When the (001) surface of Au8CuIn2 [Immm] (11.8 Å film) is calculated with DFT-HSE06, the density of states within about 0.2 eV of the Fermi level is 0.312 states/eV per atom.

When RbKNaReO4 [I-4] is calculated with DFT-r2SCAN (remark: doubtful), the hole mass (harmonic mean over directions) is 7.316 m_e.

We ran DFT-PBEsol on a neutral Pt vacancy (site 1 of 4) in Fe2Pt9Ag [P4/mmm] (48-atom cell) and found that its mean outward shift of the defect site's first shell of neighbours is -0.040 Å and its largest shift of a host atom is 0.148 Å.

We ran DFT-r2SCAN on RbK2I3 [Immm] and found that its energy of formation is -1.83 eV/atom.

We ran r2SCAN+D3(BJ) on the F_O defect (next to 3 Hf and 3 Zr) in rhombohedral ordered Hf0.75Zr2.25O [R32] (sublattice concentration 1/8) and found that its density of states within about 0.4 eV of the Fermi level is 0.542 states/eV per atom.

When trigonal Hg3InGa2Te3I3 [P31m] is calculated with HSE06+D3(BJ), the energy of formation is -0.47 eV/atom.

We ran r2SCAN+D3(BJ) on the Au_In^× defect in tetragonal Au2Zn2In [P4/mbm] (30-atom simulation cell, with respect to the elemental phases) (remark: doubtful: it includes the strain energy of another functional's geometry) and found that its defect formation energy is -0.05 eV.

When a (001)-cut slab of ZnInGa (about 12 Å thick, orientation given in the ordered crystal's axes, with lead in place of the outermost gallium) is calculated with DFT-HSE06, the calculated band gap is 0.00 eV.

We ran DFT-r2SCAN on hexagonal WCr2(10-10) surface [P63/mmc] (8.2 Å slab) and found that its mean distance to the nearest neighbour is 2.365 Å, its distance between the film's outermost nuclei is 7.027 Å and its shortest distance between two atoms is 2.015 Å.

We ran r2SCAN+rVV10 on hexagonal Sc3RuAl3Sn2(10-10) surface [P-62m] (18.0 Å slab) and found that its work function is 3.68 eV.

We ran DFT-HSE06 on the (110) surface of Cs2SiH6 [Fm-3m] (11.8 Å film) and found that its calculated band gap is 3.29 eV.

We ran DFT-HSE06 on the Zn_In defect (site 1 of 5) in monoclinic In5Ga2P5As2 [Cm] (sublattice concentration 1/15) and found that its calculated gap between filled and empty levels is 0.000 eV.

When the (010) surface of MgCdTe2 [Cm] (9.2 Å film) is calculated with DFT-PBEsol, the surface energy is 0.31 J/m2.

When tetragonal MgCN2(110) surface [I-42d] (12.6 Å slab) is calculated with vdW-DF2 (remark: doubtful: the cells may differ in a second way, such as a distortion that only some of them made, so their differences needn't come from the stated change), the electron affinity is 2.46 eV.

When tetragonal HfFe4Ge6 [I-42m] is calculated with DFT-r2SCAN, the energy of formation is -0.02 eV/atom.

When the Al_In defect in tetragonal La2Pt2In [P4/mbm] (sublattice concentration 1/6) is calculated with DFT-PBEsol, the substitution energy is 0.35 eV.

When trigonal Hf2ZrSiC4(11-20) surface [P3m1] (3.5 Å slab) is calculated with HSE12s, the ionization energy is 3.90 eV.

When Ga substituting for Al (4-fold site) in Sr2Pt4CuAl3 [P-4m2] (1 in 12) is calculated with DFT-r2SCAN, the substitution energy is 0.20 eV.

When a (110) film of Pt3Ag7 (about 9 Å thick ({111} on the underlying cubic axes), with Cu for the outermost Ag) is calculated with DFT-PBEsol, the mean distance to the nearest neighbour is 2.547 Å, the height between the outermost atoms is 6.663 Å and the distance from a replaced site to the nearest atom of the rest of the film is 2.509 Å.

When Sc2Al4As5Se [C2] is calculated with DFT-HSE06, the volume is 19.3 Å³/atom.

When tetragonal Ti5Co4Al(110) surface [P4/mmm] (6.1 Å slab) is calculated with EAM (force field), the surface energy is 1.59 J/m2.

When orthorhombic Be2PN3 [Cmc21] is calculated with DD-RSH-CAM, the calculated widest gap near the Fermi level is 7.472 eV and the calculated gap between filled and empty levels is 7.472 eV.

When HfZrVS6 [R3] is calculated with PBEsol+SOC, the net moment is 0.11 μB/atom.

When cubic RuFeAl2 [Fm-3m] is calculated with PET-OMat-S (machine-learned potential), the bulk modulus is 186 GPa.

We ran DFT-HSE06 on a neutral Na vacancy in NaLi4NBr2 [R-3m] (32-atom cell) and found that its calculated widest gap near the Fermi level is 3.060 eV and its calculated gap between filled and empty levels is 0.000 eV.

When rhombohedral BaNi3 [R-3m] is calculated with r2SCAN+rVV10, the volume is 18.9 Å³/atom.

We ran DFT-PBEsol on the V_Se^× defect (site 3 of 3) in a sheet of ordered In0.5Ga0.5Se0.75Te0.25 (supercell of 32 atoms) and found that its calculated widest gap near the Fermi level is 1.111 eV and its calculated gap between filled and empty levels is 1.111 eV.

When GeS2 [P21/c] is calculated with rVV10, the volume is 24.5 Å³/atom. Measurements on GeS2 (I-42d) find a volume of 22.88 Å³/atom (diffraction).

We ran MS-B86bl on the Sn_Pt^× defect (next to 4 Pd and 8 Pt) in tetragonal Pt6PdSn [P4/mmm] (32-atom simulation cell, with respect to the elemental phases) (remark: doubtful: it includes the strain energy of another functional's geometry) and found that its defect formation energy is -1.36 eV.

When the (001) surface of MgAgCu [P4/nmm] (10.0 Å film) is calculated with DFT-r2SCAN, the mean distance to the nearest neighbour is 2.670 Å, the distance between the film's outermost nuclei is 8.039 Å and the shortest distance between two atoms is 2.457 Å.

We ran PET-OMat-S (machine-learned potential) on hexagonal Na3P(10-10) surface (4.3 Å slab) and found that its surface energy is 0.40 J/m2.

When the F_i^× defect in trigonal RbHgBiBr6 [P312] (supercell of 27 atoms) is calculated with DFT-PBEsol, the largest shift of a host atom is 1.839 Å.